When NiBr2 (space group R-3m) (+1.6% biaxial strain in the (0001) plane) is calculated with DFT-LDA, the calculated electronic band gap is 0.2 eV. Experiment gives unstrained NiBr2 (R-3m) a band gap of 3.5 eV (single crystal, 100 K, photoconductivity).
We ran GGA-PBEsol on AlAs2Br2V (space group I-4m2, No. 119) (under biaxial strain of +2% in the (001) plane) (remark: doubtful) and found that its unit-cell edge length a is 5.069 angstrom, its length of lattice vector c is 10.57 angstrom, its density is 4.738 g/cm^3, its mean NN distance is 2.532 angstrom, its shortest center-to-vertex distance in the V coordination polyhedron is 2.537 angstrom and its longest center-to-vertex distance in the V coordination polyhedron is 2.549 angstrom.
When GeN2OSi (space group Cm, No. 8) (under biaxial strain of -3.6% in the (001) plane) is calculated with AM05, the volume is 12 Å³ per atom.
We ran GGA-PBEsol on BiO3Sc (space group Cm, No. 8) and found that its density is 7.284 g/cm^3, its mean NN distance is 2.119 angstrom, its unit-cell edge length a is 13.22 angstrom, its unit cell dimension b is 3.309 angstrom, its length of lattice vector c is 7.042 angstrom and its β angle of the conventional unit cell is 116.6 deg.
When MoS4Sn (space group P-6m2, No. 187) (+1.5% strain applied along the [0001] axis) is calculated with PBE+D3(BJ) (remark: without LO-TO splitting), the highest optical phonon frequency at Γ is 426 cm⁻¹.
When Ge2NbTa (space group R-3m, No. 166) is calculated with MACE-MPA-0 (machine-learned potential), the lowest optical-branch frequency at the BZ center (negative for an imaginary mode) is 97.80 cm⁻¹.
We ran GGA-PBEsol on CN2NbTi2 (space group Amm2, No. 38) (under biaxial strain of -0.5% in the (100) plane) and found that its N(E) within ~0.4 eV of EF is 0.365 states/eV per atom, its strain energy per atom is 1.277 meV per atom and its mean in-plane stress σ∥ (positive = tensile) is -3.896 GPa.
We ran GGA-PBE on NbSe4V (space group Cmmm, No. 65) and found that its net magnetization is 0.2 μ_B/atom.